How well do first-principles methods describe Rb2IrF6 (P-3m1)?

Lattice constant c. Calculations give 4.971 Å with PBE. Measurements give 4.794 Å (296 K, diffraction).

Lattice constant a. Calculations give 6.086 Å with PBE. Measurements give 5.978 Å (trigonal, powder, 295 K, synchrotron XRPD), 5.97 Å (hexagonal, X-ray powder diffraction) and 5.972 Å (296 K, diffraction).

Volume. Calculations give 17.71 Å³/atom with SevenNet-0 (machine-learned potential), 16.25 Å³/atom with r2SCAN and 17.71 Å³/atom with PBE. In the lab it is 16.45 Å³/atom (296 K, diffraction).